First-principles data

compound & space group & system & method & result & experimental value \\
\hline
Zr₂AgGa & #123 & - & OFR2 & volume 18.7 Å³ per atom & - \\
PtTe & #166 & (0001) plane strained biaxially by -1.6% & HSE06+D3(BJ) & theoretical band gap 0.00 eV & unstrained PtTe (R-3m): band gap = 0 eV (a metal, no gap) \\
Y₆P₃TeSe₂ & #12 & - & LDA & density of states within about 0.4 eV of the Fermi level 0.352 states/eV per atom & - \\
Ga₃AsSb₂ & #186 & - & HISS & theoretical smallest direct gap 0.349 eV & - \\
Pb3MgS2Se2 & R-3m & - & MACE-MPA-0 (machine-learned potential) & elastic constant C44 34.61 GPa; Poisson's ratio (Hill average) 0.314; longitudinal speed of sound in a polycrystal 3.377 km/s; transverse speed of sound in a polycrystal 1.757 km/s; elastic Debye temperature 197.2 K & - \\
Cd₂Zn₃O₅ & #8 & +2.4% [100] uniaxial strain & PBEsol & lowest optical phonon at the zone centre (negative if imaginary) 57.62 cm⁻¹ & - \\
Ca₄Ni & #221 & - & PET-OMat-S (machine-learned potential) & shear modulus (Hill average) 16.04 GPa; Young's modulus (Hill average) 39.44 GPa; elastic constant C11 52.18 GPa; elastic constant C12 10.38 GPa; elastic constant C44 13.42 GPa; Poisson's ratio (Hill average) 0.230 & - \\
Mg₂Zn₃O₅ & #119 & under 1.5 GPa pressure & PET-OMAD-S+D3(BJ) (machine-learned potential) & mean lattice thermal conductivity at 300 K 25.23 W/(m K); lattice thermal conductivity across the c axis at 300 K 30.20 W/(m K); mean lattice thermal conductivity at 300 K with a single isotope of each element 26.95 W/(m K) & - \\
LiZrSe2 & P-3m1 & +1.5% uniaxial strain along [0001], other dimensions held & r²SCAN+SOC & density of states within about 0.2 eV of the Fermi level 0.410 states/eV per atom; mean Fermi velocity 5.098 10⁵ m/s; energy relative to the unstrained cell 1.318 meV/atom; uniaxial stress, positive in tension 1.358 GPa & - \\
Ti₃WRu₂ & #123 & - & r²SCAN+SOC & formation energy -0.54 eV per atom & - \\
CaMg₂P₂O₈ & #147 & - & WC & volume 13.5 Å³ per atom & - \\
CuGaSn & #129 & - & LDA & density of states within about 0.2 eV of the Fermi level 0.355 states/eV per atom & - \\
HfSnSe₃Te & #156 & - & r²SCAN+D3(BJ) & density of states within about 0.2 eV of the Fermi level 0.095 states/eV per atom; shear modulus (Hill average) 19.54 GPa; Young's modulus (Hill average) 48.46 GPa; elastic constant C11 102.0 GPa; elastic constant C12 26.75 GPa; elastic constant C13 10.24 GPa & - \\
Na₄GaI₂Cl₃ & #8 & - & r²SCAN+rVV10 & formation energy -1.65 eV per atom & - \\
K₂MgCdBi₂ & #115 & - & PET-OMAD-S (machine-learned potential) & shear modulus (Hill average) 12.02 GPa; Young's modulus (Hill average) 30.09 GPa; elastic constant C11 45.62 GPa; elastic constant C12 9.62 GPa; elastic constant C13 11.11 GPa; elastic constant C33 29.85 GPa & - \\
Hf₂TiSe₃Te₃ & #156 & +4.5% [11-20] uniaxial strain & HSE06+D3(BJ) & volume 25.5 Å³ per atom & - \\